Simulation summary

When SnC3Si (R3m) is calculated with MACE-MPA-0 (machine-learned potential), the average volume per atom is 11.8 Å^3/atom.
Experiment gives Pb (Fm-3m) a volume of 30.32 Å³/atom (diffraction). When Pb (Fm-3m) is calculated with EAM (force field), the average volume per atom is 30.3 Å^3/atom.
As measured, Te (P3121) at ambient pressure has a volume of 33.94 Å³/atom (diffraction). We ran DFT (r2SCAN) on tellurium (Te) (Pbam) (at 4 GPa) and found that its average volume per atom is 30.4 Å^3/atom.
When K3HI2 (P4/mmm) is calculated with PBE+D3, the average volume per atom is 43.0 Å^3/atom.
Measurements on Na2CO3 (C2/m) find a volume of 11.52 Å³/atom (diffraction). We ran PET-OMat-S+D3(BJ) (machine-learned potential) on sodium carbonate (Na2CO3) (C2/m) and found that its average volume per atom is 11.4 Å^3/atom.
When Zn3MgO4 (P3m1) ((0001) biaxial strain, ε = -2.4%) is calculated with DFT-PBEsol, the average volume per atom is 11.6 Å^3/atom.
We ran SevenNet-l3i5 (machine-learned potential) on NbTaC2 (P4/mmm) and found that its average volume per atom is 11.3 Å^3/atom.
We ran DFT-PBE on TiHfPbSrO6 (I-4) ((100) biaxial strain, ε = -1%) and found that its average volume per atom is 13.1 Å^3/atom.
We ran DFT-PBE on Hf2SiGe (Pmmm) and found that its average volume per atom is 18.4 Å^3/atom.
When SiO2 (P41212) is measured, the volume is 14.36 Å³/atom (301 K, diffraction). We ran rigid-ion Morse (force field) on α-cristobalite SiO2 (P41212) and found that its average volume per atom is 13.3 Å^3/atom.
We ran DFT-PBE on Cs2AuCuO2 (C2/m) and found that its average volume per atom is 29.0 Å^3/atom.
We ran DFT-PBEsol on W2Si3Ge (Amm2) and found that its average volume per atom is 13.8 Å^3/atom.
We ran DFT-PBE on B2 rhodium aluminide and found that its average volume per atom is 13.6 Å^3/atom.
We ran DFT-PBE on FeNb4P (P4/mcc) and found that its average volume per atom is 16.0 Å^3/atom.
When CuAl2 (I4/mcm) is measured, the volume is 14.96 Å³/atom (diffraction). When copper dialuminide (CuAl2) (P-3m1) is calculated with DFT-PBEsol, the average volume per atom is 14.3 Å^3/atom.
We ran DFT-PBEsol on NiRuSi2 (Pmn2_1) and found that its average volume per atom is 12.7 Å^3/atom.
In experiments on InGaO3 (P63/mmc), the volume is 11.42 Å³/atom (diffraction). We ran CHGNet 0.3.0+D3(BJ) (machine-learned potential) on InGaO3 (R3c) and found that its average volume per atom is 11.2 Å^3/atom.
As measured, CdTe (F-43m) has a volume of 34.01 Å³/atom (diffraction). We ran AM05 on wurtzite CdTe (P63mc) and found that its average volume per atom is 35.2 Å^3/atom.
We ran PBE+D3(BJ) on In2TeSe (Cm) (-2.4% biaxial strain in the (001) plane) and found that its average volume per atom is 31.4 Å^3/atom.
We ran MACE-MPA-0 (machine-learned potential) on GaIn3Te2Se2 (F222) ((010) biaxial strain, ε = +1.5%) and found that its average volume per atom is 31.1 Å^3/atom.
We ran DFT-PBE on Pb3Ge13 (P3m1) (at 4 GPa) and found that its average volume per atom is 25.4 Å^3/atom.
When NbTaP2 (P4/mmm) is calculated with DFT-PBEsol, the average volume per atom is 15.8 Å^3/atom.
When Si3C2 (R3m) ((0001) biaxial strain, ε = -4.5%) is calculated with rev-vdW-DF2, the average volume per atom is 11.1 Å^3/atom.
When YLu (P-6m2) is calculated with SevenNet-l3i5 (machine-learned potential), the average volume per atom is 31.2 Å^3/atom.